With GFN1-xTB (tight binding), we obtain for Mo1 S4 Zr1 (P-6m2) (remark: doubtful: it relaxed to a cell whose proportions differ from the given one's by over 8%) a density of states within about 0.4 eV of the Fermi energy of 0.219 states/eV per atom, a G_VRH of 20.28 GPa, a Young's modulus (Voigt–Reuss–Hill average) of 53.99 GPa, a C11 of 128.2 GPa, a C12 of 54.92 GPa and a C13 of 16.97 GPa.
Calculations on Sb(Ge) (next to 4 Ge) in Ge2 Si1 (I-4m2) (site fraction 1/20) with PET-OMAD-S (machine-learned potential) yield a substitutional energy of 0.73 eV.
With SCAN, we obtain for LaCu3Ni2 (Cmmm) a density of states within about 0.4 eV of the Fermi energy of 0.448 states/eV per atom.
With PBE+D3(BJ), we obtain for Nb1 P1 Sc1 Te2 (R3m) a density of states within about 0.2 eV of the Fermi energy of 0.686 states/eV per atom.
Experiment gives bulk Ru (P63/mmc) a band gap of 0 eV (a metal, no gap). Calculations on the Ru(10-10) surface (thickness t = 18.8 Å) with PBE yield a calculated band gap of 0.00 eV.
With r2SCAN+SOC, we obtain for Ru(Ir) (next to 3 Ga and 6 Th) in Ga1 Ir1 Th1 (P31m) (site fraction 1/9) a density of states within about 0.4 eV of the Fermi energy of 0.592 states/eV per atom.
Calculations on Cd1 Cu2 Li1 (P63/mmc) with PET-MAD-S 1.6 (machine-learned potential) yield a G_VRH of 21.55 GPa, a Young's modulus (Voigt–Reuss–Hill average) of 58.52 GPa, a C11 of 82.44 GPa, a C12 of 53.87 GPa, a C13 of 48.74 GPa and a C33 of 175.8 GPa.
With revPBE+D3(BJ), we obtain for an atomically thin sheet of O2 Pb1 Sn1 (P4/nmm) (thickness of 3 layers) (remark: doubtful) an IP of 3.46 eV.
Calculations on the N3 Ta1 W2(11-20) surface (P-6m2) (thickness t = 7.3 Å) with PBE yield a surface formation energy of 1.94 J/m^2.
Calculations on the ordered Hf0.5Zr0.5O2(100) surface (Pmmn) (thickness t = 7.2 Å) with HSE06@PBE yield an IP of 7.17 eV.
Calculations on Hf substituting for Ti (site 2 of 2) in WTi3C4 (R-3m) (1 in 12) with PBE yield a substitutional energy of 0.22 eV.
With r2SCAN, we obtain for Hg(In) in In1 P1 (site fraction 1/16) a lattice parameter a of 5.901 Å, an average bond length at the dopant site (4 nearest neighbors) of 2.553 Å and a change in average atomic volume of -0.211 %.
With r2SCAN, we obtain for the ordered Ga0.2Al0.8As(010) surface (Cm) (thickness t = 4.0 Å) an IP of 5.85 eV.
With rSCAN, we obtain for the (100) surface of MnP-type WP (Pnma) (14.2 Å film) a density of states within about 0.2 eV of the Fermi energy of 0.438 states/eV per atom.
Calculations on the In2 N5 Sc2 Y1(100) surface (C2/m) (thickness t = 14.0 Å) with HSEsol yield an EA of 5.09 eV.
Calculations on an atomically thin sheet of Bi2 S3 Sb2 Se3 (Cm) (1-layer) with PBE+D4 (remark: doubtful) yield an IP of 5.91 eV.
With r2SCAN+rVV10, we obtain for neutral V(Ta) in S2 Se2 Ta1 W1 (P3m1) (24-atom cell, chemical potentials of the pure elements) a formation energy of 4.57 eV.
With PBE, we obtain for Al2 As4 In3 Sb1 (Cm) a calculated minimum direct band gap of 0.360 eV.
With PBE, we obtain for neutral Mo(Zr) in Li2 Mo1 O6 Zr1 (R3) (supercell of 40 atoms) (remark: doubtful) a maximum site-projected spin moment of 0.372 μ_B.
Calculations on Cd3 S1 Se3 Zn1 (Pm) with PET-OMat-S+D3(BJ) (machine-learned potential) yield an E_form of -0.61 eV atom⁻¹.
With PW91, we obtain for the As2 Ga1 In2 P1(11-20) surface (P3m1) (thickness t = 8.3 Å) (remark: doubtful: it includes the strain energy of another functional's geometry) a surface formation energy of 0.50 J/m^2.
With PBEsol0, we obtain for neutral O(i) in ordered Cd0.5Hg0.5Se (P1) (supercell of 24 atoms) a calculated largest energy gap near the Fermi level of 1.293 eV and a calculated energy of the lowest unoccupied state relative to the highest occupied state of 1.293 eV.
With revPBE, we obtain for Pb(In) in ordered In0.5Al0.5P (P-4m2) (site fraction 1/8) a net spin magnetisation per cell of 0.925 μ_B and a maximum site-projected spin moment of 0.096 μ_B.
In experiments on bulk C1 Si1 (phase not stated), the band gap is 2.3 eV (298 K, one of two polymorphs). Calculations on the C1 Si1(100) surface (C2/m) (thickness t = 19.9 Å) with PBEsol yield a calculated band gap of 0.27 eV.